| formula | space group | case | functional | result | experiment |
|---|---|---|---|---|---|
| w-BN | P6$_3$mc | - | revPBE+D3(BJ) | calculated minimum direct band gap 8.390 eV | BN (hexagonal (h-BN), P63/mmc): smallest direct gap = 6.4 eV (film, 300 K, photocurrent spectroscopy) |
| wurtzite InN | P6$_3$mc | - | RPBE | mean atomic volume 16.7 Å³/atom | volume = 15.39 Å³/atom (diffraction) |
| ordered Si$_{0.5}$Sn$_{0.5}$ | P$\bar{6}$m2 | +0.75% biaxial strain in the (0001) plane | PBEsol | G$_{VRH}$ 35.32 GPa; Young's modulus E in the Hill approximation 88.15 GPa; elastic tensor component C$_{11}$ 109.9 GPa; elastic tensor component C$_{12}$ 35.78 GPa; elastic tensor component C$_{13}$ 25.20 GPa; elastic tensor component C$_{33}$ 132.4 GPa | - |
| Pt3Cd | Pm-3m | - | r2SCAN | formation enthalpy -0.24 eV per atom | - |
| B3 BeTe | - | -0.5% uniaxial strain along [111] | PBE+D3(BJ) | calculated minimum direct band gap 3.819 eV | unstrained BeTe (F-43m): smallest direct gap = 4.2 eV |
| NaAs$_3$ | R$\bar{3}$m | - | r2SCAN | m$_e$* 0.45 m_0 | - |
| CuInO$_2$ | P6$_3$/mmc | on the lattice of CuGaO2 | HSE06 | calculated minimum direct band gap 3.506 eV | - |
| ceria (CeO$_2$) | Fm$\bar{3}$m | +1.5% biaxial strain in the (001) plane | SevenNet-l3i5 (machine-learned potential) | mean atomic volume 13.9 Å³/atom | unstrained CeO2 (Fm-3m): volume = 13.20 Å³/atom (diffraction) |
| KZnP | P$\bar{6}$m2 | on the lattice of KZnAs | PBEsol | m$_e$* 0.08 m_0 | - |
| rock-salt PbSe | Fm-3m | - | LDA | bulk modulus 60 GPa | bulk modulus = 54 GPa (cubic, from single-crystal elastic constants) |
| HfZrCN | P3m1 | - | PBEsol | electrical resistivity at 300 K 26.5 μΩ·cm | - |
| NbW2 | I4/mmm | - | PBEsol | basal-plane ρλ 8.699 10⁻¹⁶ Ω m²; ρλ along the c-axis 10.30 10⁻¹⁶ Ω m² | - |